First-principles data

In experiments on unstrained ZnS (F-43m), the static permittivity is 8.9 (300 K, oscillator fit to infrared reflectivity). Calculations on ZnS [#156] (+0.8% biaxial strain in the (0001) plane) with DFT-PBEsol yield a static dielectric constant of 9.0. With DFT-PBEsol, we obtain for AlScInN$_{3}$ [#10] a static dielectric constant of 52.3. With DFT-PBEsol, we obtain for CsCdInBr2Cl4 [C2] (on the lattice of CsZnInBr2Cl4) a static dielectric constant of 6.9. Calculations on Al$_{2}$PBi [#122] with DFT-PBEsol (remark: doubtful) yield a static dielectric constant of 15.0. Calculations on Na$_{2}$CdBr$_{4}$ [#65] with DFT-PBEsol yield a static dielectric constant of 6.4. With DFT (r2SCAN), we obtain for K$_{2}$TeO$_{4}$ [#121] a static dielectric constant of 4.0. Experiment gives unstrained SrO (NaCl type, Fm-3m) a static permittivity of 13.2. Calculations on rock-salt SrO (-1.6% biaxial strain in the (001) plane) with r2SCAN+D3(BJ)-ATM yield a static dielectric constant of 16.1. Calculations on Sr3PbSe4 [Pmmm] with DFT-PBEsol yield a static dielectric constant of 24.9. Calculations on B4PAs2Sb [R3m] with DFT-PBEsol yield a static dielectric constant of 10.5. With DFT-PBEsol, we obtain for LaAuO$_{2}$ [#166] a static dielectric constant of 13.3. Calculations on AlGaN$_{2}$ [#160] (-0.8% biaxial strain in the (0001) plane) with DFT (r2SCAN) yield a static dielectric constant of 8.7. With DFT-PBEsol, we obtain for Li2TiN2 [P-3m1] (+2.4% uniaxial strain along [1-100], other dimensions held) (remark: doubtful: two programs disagree under PBEsol) a static dielectric constant of 303.6. With r2SCAN+D3(BJ)-ATM, we obtain for Ca2ThS4 [Cmmm] (-1.5% uniaxial strain along [001]) a static dielectric constant of 10.8. Calculations on Sr$_{5}$Se$_{4}$Te [#71] with DFT-PBEsol yield a static dielectric constant of 11.9. With r2SCAN+D3(BJ)-ATM, we obtain for Cs$_{3}$KAu$_{2}$P$_{2}$ [#6] (remark: doubtful) a static dielectric constant of 13.1. Measurements on unstrained YVO4 (I41/amd) find a static permittivity of 9.9 (polycrystal, microwave dielectric measurement). With DFT (r2SCAN), we obtain for scheelite-type YVO$_{4}$ [#88] (-1% biaxial strain in the (100) plane) a static dielectric constant of 15.4. With DFT-PBEsol, we obtain for Ca$_{2}$CN$_{2}$I$_{2}$ [#12] a static dielectric constant of 6.8. With DFT-PBEsol, we obtain for Sr2Ca2SiGeO8 [C2] a static dielectric constant of 9.4. With DFT (r2SCAN), we obtain for ZrMo$_{2}$O$_{8}$ [#31] (+1% uniaxial strain along [001]) a static dielectric constant of 11.9. With DFT (r2SCAN), we obtain for CsK$_{4}$H$_{5}$ [#12] (-0.5% biaxial strain in the (001) plane) a static dielectric constant of 8.4. With DFT-PBEsol, we obtain for Mg2HfO4 [C2/m] (-2.25% biaxial strain in the (100) plane) a static dielectric constant of 12.9. With PBEsol+U, we obtain for LiAg$_{3}$TiSe$_{2}$S$_{2}$ [#35] a static dielectric constant of 16.0. With DFT (r2SCAN), we obtain for Cu$_{3}$TaS$_{2}$Te$_{2}$ [#35] (+3% uniaxial strain along [010]) a static dielectric constant of 7.4. With DFT (r2SCAN), we obtain for Ba2BeN2 [I4/mmm] (remark: doubtful) a static dielectric constant of 35.0.